r2SCAN gives B20 CrSi a V/N of 12 Å^3/atom. When CrSi (P213) is measured, the volume is 12.33 Å³/atom (diffraction). RPBE gives stibnite Sb₂S₃ (Pnma) (remark: it relaxed far from the starting structure) a V/N of 34 Å^3/atom. Experiment gives it a volume of 24.38 Å³/atom (293 K, diffraction). r2SCAN+D4 predicts that Ni3B (Pnma) has a V/N of 9 Å^3/atom. In the lab, it shows a volume of 9.48 Å³/atom (293 K, diffraction). vdW-DF2 gives Lu₅In₃ (P6₃/mcm) a V/N of 29 Å^3/atom. revPBE+D3 gives CsGeB₃O₇ (Pna2₁) a V/N of 14 Å^3/atom. When it is measured, the volume is 13.69 Å³/atom (293 K, diffraction). rev-vdW-DF2 gives rock-salt YSb (Fm-3m) a V/N of 29 Å^3/atom. As measured, it has a volume of 29.28 Å³/atom (diffraction). HSEsol predicts that rhombohedral KIO3 (R3m) has a V/N of 17 Å^3/atom. As measured, KIO3 (P1) has a volume of 17.76 Å³/atom (diffraction). revPBE predicts that EuZn2P2 (P-3m1) has a V/N of 20 Å^3/atom. r2SCAN0 gives filled skutterudite LaFe₄Sb₁₂ a V/N of 24 Å^3/atom. vdW-DF2 predicts that Cd2SiO4 (Fddd) has a V/N of 14 Å^3/atom. HSE06 gives Pb4FeSb6S14 (P21/c) a V/N of 25 Å^3/atom. Experimentally, it has a volume of 24.27 Å³/atom (296 K, diffraction). vdW-DF2 predicts that B2 ZrCo has a V/N of 17 Å^3/atom. Experiment gives it a volume of 16.29 Å³/atom (diffraction).